Task: estimate the PET-OMAD-S (machine-learned potential) result for HgScAu2Si2 (P-6m2) (+1.5% isotropic strain within the (0001) plane).
Answer: atomic volume 18 Å³/atom

Q: What does rVV10 give for As4Te5 (P2_1/m)?
A: The atomic volume is 34 Å³/atom.

Q: What does r²SCAN give for Al2STe2 (Imm2)?
A: The atomic volume is 30 Å³/atom.

Q: What does GGA-PBEsol give for Ge2Si (I4_1/amd)?
A: The atomic volume is 22 Å³/atom.

Q: What does PET-OMAD-S+D3(BJ) (machine-learned potential) give for CsNaK4I6 (C2/m)?
A: The atomic volume is 40 Å³/atom.

Task: estimate the r²SCAN result for MnPdNi4 (F-43m) (remark: doubtful).
Answer: atomic volume 12 Å³/atom

Task: estimate the TM result for PdTeSe (P3m1).
Answer: atomic volume 22 Å³/atom

Q: What does DFT-LDA give for ScAgSe2 (R3m) (under uniaxial strain of +3% in the [0001] direction)?
A: The atomic volume is 22 Å³/atom.

Q: What does rigid-ion Morse (force field) give for geikielite (magnesium titanate) (R-3) (+2% isotropic strain within the (11-20) plane)?
A: The atomic volume is 11 Å³/atom.
In experiments on unstrained MgTiO3 (R-3), the volume is 10.26 Å³/atom (diffraction).

Task: estimate the TM result for GaAl3P2As2 (Amm2) (under an applied pressure of 2 GPa).
Answer: atomic volume 21 Å³/atom

Task: estimate the r2SCAN-L result for Sr2AgGa (Fm-3m).
Answer: atomic volume 29 Å³/atom

Q: What does r2SCAN+rVV10 give for ScNi3B2 (P6/mmm)?
A: The atomic volume is 10 Å³/atom.

Q: What does PBEsol+D3(BJ) give for K2BeO2 (I4/mmm)?
A: The atomic volume is 17 Å³/atom.

Q: What does HSE give for AuPd (P3m1)?
A: The atomic volume is 16 Å³/atom.

Q: What does SevenNet-0+D3(BJ) (machine-learned potential) give for Na2Al2S3Te (C2)?
A: The atomic volume is 23 Å³/atom.

Task: estimate the MS0 result for HfTiN2O (I4mm).
Answer: atomic volume 16 Å³/atom